Ta₃TiC₄ in Pm-3m, No. 221 by PBE → a-axis lattice constant 4.447 angstrom, crystal density 12.06 g/cm^3, average nearest-neighbour interatomic distance 2.224 angstrom
ZnIn₂S₄ in P6₃mc, No. 186, -1% uniaxial strain along [1-100] by PBE+D3(BJ) → a-axis lattice constant 3.858 angstrom, lattice constant c 24.42 angstrom, crystal density 4.437 g/cm^3, average nearest-neighbour interatomic distance 2.441 angstrom, shortest S–X distance (X in the first shell) 2.298 angstrom, largest S–ligand distance in the first coordination shell 2.714 angstrom; vs experiment: unstrained ZnIn2S4 (layered hexagonal): density 4.38 g/cm³; unstrained ZnIn2S4 (polytype IIb, P63mc): a = 3.85, c = 24.68 Å (300 K)
VFe₈Zn₃O₁₆ in P-4m2, No. 115 by PBE+U → a-axis lattice constant 6.043 angstrom, lattice constant c 8.557 angstrom
Fe₂Co₃Ni₃ in P4mm, No. 99, -1.5% biaxial strain in the (001) plane by PBEsol → a-axis lattice constant 3.435 angstrom, lattice constant c 7.087 angstrom, crystal density 9.227 g/cm^3, average nearest-neighbour interatomic distance 2.429 angstrom, shortest Ni–X distance (X in the first shell) 2.429 angstrom, largest Ni–ligand distance in the first coordination shell 2.484 angstrom
CaPbPt3O8 in R3m by LDA → a-axis lattice constant 6.250 angstrom, lattice constant c 15.53 angstrom, crystal density 9.110 g/cm^3, average nearest-neighbour interatomic distance 2.061 angstrom, shortest Pt–X distance (X in the first shell) 2.009 angstrom, largest Pt–ligand distance in the first coordination shell 2.027 angstrom
GaSe, sheet by PBEsol → a-axis lattice constant 3.741 angstrom, average nearest-neighbour interatomic distance 2.445 angstrom, separation of the outermost nuclei along the surface normal 4.783 angstrom
NaYS2 in R-3m by PBEsol → a-axis lattice constant 3.935 angstrom, lattice constant c 19.76 angstrom, crystal density 3.308 g/cm^3, average nearest-neighbour interatomic distance 2.766 angstrom; vs experiment: a = 3.968, c = 19.89 Å (α-NaFeO2 type, X-ray diffraction)
Cs2CuInBr6 in I4/mmm, +1.5% biaxial strain in the (110) plane by PBE → a-axis lattice constant 8.118 angstrom, lattice constant c 10.81 angstrom, crystal density 4.305 g/cm^3, average nearest-neighbour interatomic distance 2.827 angstrom, shortest Cu–X distance (X in the first shell) 2.359 angstrom, largest Cu–ligand distance in the first coordination shell 2.359 angstrom
WO3 in P-421m by r²SCAN → a-axis lattice constant 7.593 angstrom, lattice constant c 3.891 angstrom, crystal density 6.864 g/cm^3, average nearest-neighbour interatomic distance 1.798 angstrom, shortest O–X distance (X in the first shell) 1.776 angstrom, largest O–ligand distance in the first coordination shell 2.011 angstrom; vs experiment: WO3 (P21/c): density 7.16 g/cm³ (specific gravity)
MnFe₆Pt in P4/mmm, No. 123, -0.5% uniaxial strain along [110] by PBEsol → a-axis lattice constant 4.030 angstrom, lattice constant c 5.759 angstrom, crystal density 10.39 g/cm^3, average nearest-neighbour interatomic distance 2.455 angstrom, shortest Mn–X distance (X in the first shell) 2.522 angstrom, largest Mn–ligand distance in the first coordination shell 2.522 angstrom
YHfCoNi in Pmc2₁, No. 26 by PBE → a-axis lattice constant 4.225 angstrom, unit-cell parameter b 5.139 angstrom, lattice constant c 6.567 angstrom, crystal density 8.968 g/cm^3, average nearest-neighbour interatomic distance 2.613 angstrom, shortest Ni–X distance (X in the first shell) 2.563 angstrom
Pb₂SeTe in P4/mmm, No. 123 by PBEsol → a-axis lattice constant 4.446 angstrom, lattice constant c 6.287 angstrom, crystal density 8.299 g/cm^3, average nearest-neighbour interatomic distance 3.143 angstrom
TaWMoAsP₂ in Cm, No. 8 by LDA → a-axis lattice constant 6.493 angstrom, unit-cell parameter b 6.489 angstrom, lattice constant c 8.646 angstrom, crystal density 11.09 g/cm^3, average nearest-neighbour interatomic distance 2.465 angstrom, angle β between the conventional lattice vectors a and c 100.8 °
sphalerite (ZnS), -0.5% biaxial strain in the (111) plane by r²SCAN → a-axis lattice constant 5.375 angstrom, crystal density 4.169 g/cm^3, average nearest-neighbour interatomic distance 2.326 angstrom, shortest Zn–X distance (X in the first shell) 2.326 angstrom, largest Zn–ligand distance in the first coordination shell 2.330 angstrom, relative change in the (111) interplanar spacing 0.311 %; vs experiment: unstrained ZnS (F-43m): a = 5.41 Å (quoted from Landolt-Börnstein); unstrained ZnS (α, cubic, F-43m): density 4.09 g/cm³ (293 K)
α-Si₃N₄, -1% uniaxial strain along [1-100] by PBEsol → a-axis lattice constant 7.719 angstrom, lattice constant c 5.645 angstrom, crystal density 3.178 g/cm^3, average nearest-neighbour interatomic distance 1.729 angstrom, shortest Si–X distance (X in the first shell) 1.722 angstrom, largest Si–ligand distance in the first coordination shell 1.752 angstrom; vs experiment: unstrained Si3N4 (α, P31c): a = 7.748 Å (X-ray diffraction), density 3.2 g/cm³ (300 K)
FeI2 in P-3m1 by r2SCAN+rVV10 → a-axis lattice constant 4.001 angstrom, lattice constant c 6.729 angstrom, crystal density 5.511 g/cm^3, average nearest-neighbour interatomic distance 2.816 angstrom, shortest I–X distance (X in the first shell) 2.816 angstrom, largest I–ligand distance in the first coordination shell 2.816 angstrom; vs experiment: a = 4.04, c = 6.74 Å (CdI2 type), density 5.32 g/cm³
Hf₂CoNi₃Si₄ in C222, No. 21, -0.75% biaxial strain in the (100) plane by PBE → a-axis lattice constant 5.327 angstrom, unit-cell parameter b 9.630 angstrom, lattice constant c 5.251 angstrom, crystal density 8.685 g/cm^3, average nearest-neighbour interatomic distance 2.371 angstrom, shortest Ni–X distance (X in the first shell) 2.252 angstrom
MoW₂S₉ in Cmmm, No. 65, at 1 GPa by PBEsol → a-axis lattice constant 8.991 angstrom, unit-cell parameter b 15.56 angstrom, lattice constant c 4.617 angstrom, crystal density 3.867 g/cm^3, average nearest-neighbour interatomic distance 2.312 angstrom, shortest W–X distance (X in the first shell) 2.309 angstrom
FeBi₂Se₄, two-dimensional crystal by LDA → a-axis lattice constant 3.927 angstrom, average nearest-neighbour interatomic distance 2.711 angstrom, separation of the outermost nuclei along the surface normal 9.891 angstrom, shortest Fe–X distance (X in the first shell) 2.605 angstrom, largest Fe–ligand distance in the first coordination shell 2.605 angstrom
Sn₃GeSi₂N₈ in Pm, No. 6, at 2 GPa by r²SCAN → a-axis lattice constant 8.067 angstrom, unit-cell parameter b 3.160 angstrom, lattice constant c 8.308 angstrom, crystal density 5.333 g/cm^3, average nearest-neighbour interatomic distance 1.836 angstrom, shortest Si–X distance (X in the first shell) 1.714 angstrom
HfZrO₄ in Pmmn, No. 59, +1.6% biaxial strain in the (001) plane by PBE → a-axis lattice constant 3.663 angstrom, unit-cell parameter b 3.663 angstrom, lattice constant c 10.45 angstrom, crystal density 7.906 g/cm^3, average nearest-neighbour interatomic distance 2.087 angstrom, shortest Hf–X distance (X in the first shell) 2.082 angstrom
MoSeTe in R3m, No. 160, +2.4% biaxial strain in the (0001) plane by PBE+D3(BJ) → a-axis lattice constant 3.469 angstrom, lattice constant c 19.28 angstrom, crystal density 7.498 g/cm^3, average nearest-neighbour interatomic distance 2.610 angstrom, shortest Mo–X distance (X in the first shell) 2.555 angstrom, largest Mo–ligand distance in the first coordination shell 2.719 angstrom
GeSiO₄ in P6₃, No. 173, +3% uniaxial strain along [0001] by PBEsol → a-axis lattice constant 5.016 angstrom, lattice constant c 9.174 angstrom, crystal density 2.736 g/cm^3, average nearest-neighbour interatomic distance 1.649 angstrom, shortest Ge–X distance (X in the first shell) 1.744 angstrom, largest Ge–ligand distance in the first coordination shell 1.745 angstrom
Ge₂As₂Te₅ in P-3m1, No. 164, -1% biaxial strain in the (0001) plane by rev-vdW-DF2 → a-axis lattice constant 4.112 angstrom, lattice constant c 16.84 angstrom, crystal density 6.285 g/cm^3, average nearest-neighbour interatomic distance 2.904 angstrom, shortest As–X distance (X in the first shell) 2.849 angstrom, largest As–ligand distance in the first coordination shell 3.023 angstrom; vs experiment: unstrained Ge2As2Te5 (trigonal, P-3m1): a = 4.084, c = 17.01 Å, density 6.3 g/cm³ (X-ray density)